{"formula": "alpha-FeP₄", "xc": "RPBE", "enthalpy of formation [eV per atom]": -0.33}
{"formula": "BiSeI", "sg": "Pnma", "xc": "PBE", "remark": "it relaxed far from the starting structure", "enthalpy of formation [eV per atom]": -0.43, "experiment": "formation enthalpy = -103 kJ/mol (at 298 K, by electromotive force measurements)"}
{"formula": "ZrCl₄", "sg": "#13", "xc": "BEEF-vdW", "enthalpy of formation [eV per atom]": -1.97, "experiment": "formation enthalpy = -230 kcal/mol, or -1.99 eV/atom (298 K)"}
{"formula": "KV₂O₄(IO₃)₃", "sg": "#46", "xc": "MS2", "enthalpy of formation [eV per atom]": -1.25}